DFT results

Task: estimate the r²SCANh result for TlAgTe2 in I-4m2.
Answer: lattice constant a 3.550 Å and lattice constant c 18.845 Å
As measured, it has a = 3.92, c = 15.22 Å (diffraction).

Q: What does revTPSS give for Ni3Si in Pm-3m?
A: The lattice constant a is 3.454 Å.
In experiments on it, a = 3.507 Å (Cu3Au type).

Task: estimate the rVV10 result for ZnCo2O4 in Fd-3m.
Answer: lattice constant a 8.198 Å
Measurements on it find a = 8.11 Å (spinel structure).

Task: estimate the r²SCAN-L result for L12 PdAu3.
Answer: lattice constant a 4.109 Å

Q: What does PBE0 give for Tl2Hg3Se4 in C2/c?
A: The lattice constant a is 12.463 Å, the lattice constant b is 6.926 Å, the lattice constant c is 13.938 Å and the cell angle β is 113.68 degrees.

Q: What does DFT-r2SCAN give for pyrite-type PtSb2 in Pa-3?
A: The lattice constant a is 6.506 Å.
When PtSb2 (Pa-3) is measured, a = 6.43 Å (300 K).

Task: estimate the vdW-DF3-opt2 result for demicheleite-(I) (BiSI).
Answer: lattice constant a 8.500 Å, lattice constant b 4.169 Å and lattice constant c 10.303 Å
Measurements on it find a = 8.46, b = 4.14, c = 10.15 Å (diffraction, on the paper's own axes).

Q: What does optB86b-vdW give for RbY(TeO3)2 in Pnma?
A: The lattice constant a is 13.594 Å, the lattice constant b is 6.113 Å and the lattice constant c is 8.443 Å.
In experiments on it, a = 13.728, b = 6.041, c = 8.632 Å (298 K, diffraction, on the paper's own axes).

Q: What does HSEsol give for Ba6BiB3S12 in P2_1/c?
A: The lattice constant a is 12.807 Å, the lattice constant b is 20.935 Å, the lattice constant c is 8.325 Å and the cell angle β is 101.64 degrees.

Q: What does HSEsol give for Bi12GeO20 in I23?
A: The lattice constant a is 10.074 Å.
Experimentally, it has a = 10.143 Å (cubic, single crystal).

Task: estimate the revPBE result for Bi7O5F11 in C2.
Answer: lattice constant a 13.821 Å, lattice constant b 5.830 Å, lattice constant c 9.441 Å and cell angle β 96.16 degrees
Experiment gives Bi7O5F11 (C2) a = 13.524, b = 5.529, c = 9.189 Å (293 K, powder X-ray diffraction, on the paper's own axes).

Q: What does BLYP give for 413 MAX phase AlTi4N3?
A: The lattice constant a is 3.030 Å and the lattice constant c is 23.637 Å.
Measurements on it find a = 2.988 Å (powder, X-ray diffraction).